DFT results

HSEsol predicts that NaAsSe₂ (Pbca) has a calculated bandgap of 1.7 eV. Experiment gives NaAsSe2 (gamma, monoclinic Pc) a band gap of 1.87 eV (powder, 300 K, diffuse reflectance).
vdW-DF2 predicts that Mn3Sn (P63/mmc) has a bulk modulus B_0 of 82 GPa. When Mn3Sn (P63/mmc) is measured, the bulk modulus is 64.5 GPa (hexagonal kagome, antiferromagnetic, single crystal, 300 K, resonant ultrasound spectroscopy).